Simulation summary

Crystal & Space group & Case & Method & Remark & Result & experimental value \\
\hline
rhombohedral GeSe & R3m & sheet, 5 layers & rev-vdW-DF2 & doubtful & work function φ 5.42 eV & GeSe (Pnma): work function 5.27 eV (photoemission) \\
zinc-blende GaN & - & As-on-N substitution, 1 in 27 & r²SCAN+rVV10 & - & energy of substitution 3.60 eV & - \\
Sc-Cd-In compound Sc$_6$CdIn & P$\bar{6}$m2 & neutral antisite Cd on the Sc sublattice (site 2 of 2), 24-atom cell, from the pure elements & DFT (PBEsol) & - & defect formation energy -0.17 eV & - \\
Zn$_2$PI & R3m & Ge-on-P substitution, 1 in 7 & DFT (PBEsol) & doubtful: the moment doesn't fit the electron count, so bands are partly filled on this k-mesh & M$_{tot}$ per cell 0.546 Bohr magnetons; largest on-site spin moment 0.042 Bohr magnetons & - \\
Mg$_2$CdHg$_2$S$_2$Te$_3$ & Cm & - & SevenNet-0 (machine-learned potential) & - & bulk modulus B$_0$ 38 GPa & - \\
rock-salt LaP & Fm-3m & (001) surface, 18.1 Å film & WC & doubtful & electronic density of states near the Fermi level (within about 0.2 eV) 0.070 states/eV per atom & - \\
Cu$_2$MnPtS$_4$ (copper manganese platinum sulfide) & Fmm2 & - & DFT (PBE) & - & electronic density of states near the Fermi level (within about 0.4 eV) 0.561 states/eV per atom; spin polarisation in the vicinity of the Fermi level 19.76 %; largest on-site spin moment 2.142 Bohr magnetons & - \\
2H-WSSe & - & two-dimensional structure, 4 layers & DFT (PBE) & - & computed band-gap energy 0.00 eV & WSSe (P3m1): optical gap 1.89 eV (film, 1 layer, 4 K, reflectance contrast and photoluminescence) \\
Ni-In-Bi compound Ni$_3$In$_2$Bi$_2$ & C2/m & - & DFT (PBEsol) & - & electronic density of states near the Fermi level (within about 0.2 eV) 0.494 states/eV per atom & - \\
Ga$_2$AlN$_3$ (gallium aluminum nitride) & P3m1 & neutral N vacancy (site 4 of 6), 48-atom cell, from the pure elements & PET-OMat-S (machine-learned potential) & - & defect formation energy 4.52 eV & - \\
TlBiSe2 & R-3m & (11-20) surface, 4.3 Å film & DFT (PBEsol) & doubtful: it includes the strain energy of another functional's geometry & surface energy 0.27 J/m^2 & - \\
RhCuAl2 & Pmm2 & Zn substituting for Cu (site 1 of 3), 1 in 6 & r2SCAN meta-GGA & - & electronic density of states near the Fermi level (within about 0.4 eV) 0.292 states/eV per atom & - \\
ScGe$_2$SbSe$_5$ & - & Cd-on-Sb substitution in a sheet, 1 in 4 & DFT (PBE) & doubtful & work function φ 6.27 eV & - \\
1T-PtSe2 & P-3m1 & neutral Se vacancy, under -2% of biaxial strain in the (0001) plane, 27-atom cell, Se-rich & PBE+D3(BJ) & - & defect formation energy 2.10 eV & - \\
SnGeTe2 & Cm & (010) surface, 4.3 Å film & DFT (PBEsol) & - & computed minimum direct band gap 0.603 eV & - \\
HfTa$_2$C$_3$ (hafnium tantalum carbide) & P$\bar{3}$m1 & neutral antisite Ta on the Hf sublattice, 24-atom cell & DFT (PBE) & - & electronic density of states near the Fermi level (within about 0.4 eV) 0.304 states/eV per atom & - \\
Cu-Al compound CuAl$_6$ & C2/m & (100) slab, 11.2 Å film & DFT-LDA & - & work function φ 4.25 eV & - \\
OsSb$_2$ (osmium antimonide) & - & slab model of the (100) surface, about 9 Å thick, with Bi for the outermost Sb & DFT (PBEsol) & - & mean NN distance 2.592 angstrom; thickness between the outermost atoms 8.482 angstrom; nearest-neighbor distance between a substituted site and the rest of the film 2.643 angstrom & - \\
GeSb$_2$S$_4$ & R3m & neutral antisite Ge on the S sublattice (site 3 of 4), 28-atom cell & rev-vdW-DF2 & - & mean radial displacement of the defect's first coordination shell (positive outward) -0.039 angstrom; largest displacement magnitude among host-lattice atoms 0.253 angstrom & - \\
W$_2$S$_3$Se & Pmn2$_1$ & two-dimensional structure, 2 layers & PBE+D3(BJ) & - & cleaving energy 0.59 J/m^2 & - \\
Fe$_2$O$_3$ (iron oxide) & R$\bar{3}$c & (10$\bar{1}$1) slab, 5.8 Å film & DFT (PBEsol) & - & electronic density of states near the Fermi level (within about 0.2 eV) 0.783 states/eV per atom; spin polarisation in the vicinity of the Fermi level -49.11 %; largest on-site spin moment 2.417 Bohr magnetons & - \\
Pd$_2$InAs (palladium indium arsenide) & Pmn2$_1$ & (100) slab, 5.3 Å film & r2SCAN meta-GGA & - & work function φ 4.48 eV & - \\
Co2GeSi & P21 & (001) surface, 9.0 Å film & CHGNet 0.3.0 (machine-learned potential) & - & surface energy 1.13 J/m^2 & - \\
YCl3 & C2/m & sheet, 1 layer & vdW-DF-cx & - & electron affinity (EA) 3.41 eV & - \\
PtPdSi4 & R-3m & - & DFT (PBE) & - & computed band-gap energy 0.00 eV & - \\
FeCoSi4 & R-3m & neutral Fe vacancy, 24-atom cell, from the pure elements & DFT (PBE) & - & defect formation energy 1.46 eV & - \\
HfZrSe$_4$ (hafnium zirconium selenide) & P$\bar{3}$m1 & neutral interstitial Cu, 24-atom cell & DFT (PBE) & doubtful & M$_{tot}$ per cell 0.000 Bohr magnetons; largest on-site spin moment 0.000 Bohr magnetons & - \\
MgSn$_2$O$_3$ (magnesium tin oxide) & Cmme & two-dimensional structure, 2 layers & PBE+D3(BJ) & - & mean NN distance 2.112 angstrom; thickness between the outermost atoms 7.021 angstrom; average interlayer spacing 4.770 angstrom & - \\
1T-PdTe$_2$(11$\bar{2}$0) surface & - & 6.1 Å film & DFT (PBEsol) & - & surface energy 0.69 J/m^2 & - \\
LiAg2Ge & - & (110) film, about 9 Å thick & DFT-LDA & - & work function φ 4.50 eV & - \\
Sr2TiSnO6 & P4/mbm & (100) surface, 8.5 Å film & DFT (PBE) & - & electron affinity (EA) 3.98 eV & - \\
Ga$_2$TeSe & R3m & two-dimensional structure, 1 layer & HSE06@PBE & - & computed minimum direct band gap 1.899 eV & GaTe0.5Se0.5 (alloy, monoclinic, C2/m): band gap 1.8 eV (nanostructure, photoluminescence) \\